vacancy-ordered double perovskite Cs2PtI6, substitutional Ga on the Pt site (Ga(Pt)), sublattice concentration 1/4 / DFT (r2SCAN) / theoretical widest gap near the Fermi level: 0.628 eV / theoretical gap between filled and empty levels: 0.000 eV; vs experiment: undoped Cs2PtI6 (Fm-3m): band gap 1.3 eV (powder, experimental gap)
face-centered cubic Mg, (001) surface, 6.8-Å-thick slab / DFT-PBEsol / density of states within about 0.2 eV of the Fermi level: 0.628 states/eV per atom
Ga3AlN2P2 (Cm, No. 8) / DFT (r2SCAN) / lattice constant a: 11.60 Å / lattice constant b: 3.517 Å / lattice constant c: 6.102 Å / density: 4.424 g/cm³ / mean distance to the nearest neighbour: 2.043 Å / β of the conventional cell: 100.5 °
Li2HfF6 (P-31m, No. 162), (10-10) surface, 4.3-Å-thick slab / DFT-PBEsol / mean distance to the nearest neighbour: 1.938 Å / distance between the film's outermost nuclei: 2.805 Å / shortest distance between two atoms: 1.899 Å
MgMo4Al (C2/m), neutral Al-on-Mg antisite, 36-atom cell / r²SCAN+rVV10 / density of states within about 0.4 eV of the Fermi level: 0.686 states/eV per atom
H2CdO2 (Cm, No. 8), substitutional Mg on the Cd site (Mg(Cd)), sublattice concentration 1/6 / DFT-PBEsol / lattice constant a: 6.478 Å / lattice constant b: 9.970 Å / lattice constant c: 3.369 Å / mean distance from the doped site to its 6 nearest neighbours: 2.131 Å / change in volume per atom: -3.789 %
ilmenite-type ZnSnO3 (R-3, No. 148), substitutional Cu on the Zn site (Cu(Zn)), dopant: Cu, 12.5% / DFT-PBE / lattice constant a: 5.377 Å / lattice constant c: 14.28 Å / mean distance from the doped site to its 3 nearest neighbours: 2.080 Å / change in volume per atom: -0.174 %
HfSSe (P3m1, No. 156), nanosheet, 3 monolayers / PBE+D3(BJ) / electron affinity: 5.1 eV
Th2SiGeO8 (I-4m2), B substituting for Ge, 1 in 4 / r²SCAN+D3(BJ)-ATM (remark: doubtful: it includes the strain energy of another functional's geometry) / substitution energy: 0.9 eV
Hf2Si (I4/mcm, No. 140), (101) surface, 10.0-Å-thick slab / revPBE (remark: doubtful: it includes the strain energy of another functional's geometry) / surface energy: 2.0 J/m2
CaF2-type CoSi2, neutral Co vacancy (V(Co)), Co-rich limit, 24-atom supercell / DFT-PBE / defect formation energy: 2.5 eV
VWN2 (Pmm2, No. 25) / revPBE (remark: doubtful: it includes the strain energy of another functional's geometry) / energy of formation: -0.5 eV/atom
CrMnAlSb (P21) / PET-OMat-S (machine-learned potential) / lowest optical phonon at the zone centre (negative if imaginary): 97.47 cm⁻¹
AuCrS2 (R-3m, No. 166), neutral interstitial H atom (H(i)), 32-atom cell, chemical potentials of the pure elements / PET-OMat-S (machine-learned potential) / defect formation energy: 0.6 eV
Mg2Zn2SiGeO8 (Imm2, No. 44) / SevenNet-0 (machine-learned potential) / bulk modulus: 172 GPa
LiTiO2 (P4/mmm, No. 123), (110) surface, 10.5-Å-thick slab / DFT-PBEsol / theoretical band gap: 0.0 eV
ZrTaC2 (Pmm2) / DFT-PBEsol / density of states within about 0.4 eV of the Fermi level: 0.276 states/eV per atom
Fe2Mn (I4/mmm) / DFT-PBEsol (remark: doubtful) / energy of formation: 0.0 eV/atom
Hf3VO8 (Cm, No. 8) / SevenNet-0 (machine-learned potential) / elastic Debye temperature: 350.6 K
Ta, (110) film, about 14 Å thick / DFT-PBE / work function: 4.7 eV
In, (111) surface slab, roughly 10 angstroms thick / DFT (LDA) / theoretical band gap: 0.0 eV
Li4ZnCd3As4 (P-43m), neutral As vacancy, 24-atom cell / DFT-PBE / mean outward shift of the defect site's first shell of neighbours: -0.029 Å / largest shift of a host atom: 0.409 Å
MgO (Fm-3m, No. 225), (110) surface, 11.9-Å-thick slab / DFT-PBE / theoretical smallest direct gap: 2.094 eV; vs experiment: bulk MgO (Fm-3m): band gap 7.6 eV
Sc4Se2TeS3, sheet / PET-OMAD-S (machine-learned potential) / energy of formation: -1.7 eV/atom